[RPBE] spinel FeV₂O₄: bulk modulus B_0 = 169 GPa
[an optimally tuned hybrid with spin-orbit coupling] B1 strontium selenide, on the r2SCAN+rVV10 structure: theoretical direct band gap = 4.46 eV [experiment: smallest direct gap 4.47 eV (single crystal, optical spectra)]
[r2SCAN] strontium nitrate (Sr(NO₃)₂) [Pa3̄]: elastic stiffness coefficient c33 = 48.5 GPa, elastic stiffness coefficient c44 = 19.5 GPa, elastic stiffness coefficient c66 = 19.5 GPa [experiment: C44 15.9 GPa (293 K, ultrasonic)]
[r2SCAN+rVV10] full-Heusler Ru₂VGe: theoretical bandgap = 0.00 eV
[HSE06+D3] molybdenum diiodide (MoI₂) [Cmce]: formation energy from the elements = -0.37 eV atom⁻¹ [experiment: formation enthalpy -105 kJ/mol]
[HSE06] normal spinel magnesium aluminate: shear modulus (isotropic average) = 107 GPa, Young's modulus (isotropic average) = 273 GPa, isotropic Poisson ratio ν = 0.275, elastic stiffness coefficient c11 = 284 GPa, elastic stiffness coefficient c12 = 161 GPa, elastic stiffness coefficient c13 = 161 GPa [experiment: shear modulus 108.5 GPa (spinel, 298 K), Young's modulus 271 GPa (cubic, 293 K, polycrystal average from single-crystal data), Poisson's ratio 0.26 (spinel, polycrystal, 293 K), C11 282 GPa (spinel, 298 K), C12 153 GPa (cubic, single crystal)]
[HSE06] NaBa₂Cu₃S₅ [C2/m]: cell length a = 16.600 angstrom, b lattice parameter = 5.554 angstrom, cell length c = 10.394 angstrom, β = 98.46 degrees
[revPBE] Ba₄B₁₁O₂₀F [Cmc2₁]: cell volume per atom = 13.0 Å3/atom [experiment: volume 12.04 Å³/atom (296 K, diffraction)]
[r2SCAN] neodymium(III) telluride (Nd₂Te₃) [Pnma] (remark: 4f levels left out): theoretical bandgap = 0.21 eV [experiment: Nd2Te3 (phase not stated): band gap 0.8 eV]
[LDA] zinc-blende manganese sulfide: theoretical bandgap = 0.00 eV
[PBE+U] LuFe₂O₄ [R3̄m]: formation energy from the elements = -2.39 eV atom⁻¹
[DD-r2SCANH with spin-orbit coupling] CaTaO2N [Pmc21], on the r2SCAN structure: theoretical bandgap = 3.00 eV [experiment: CaTaO2N (perovskite, Pnma): band gap 2.4 eV]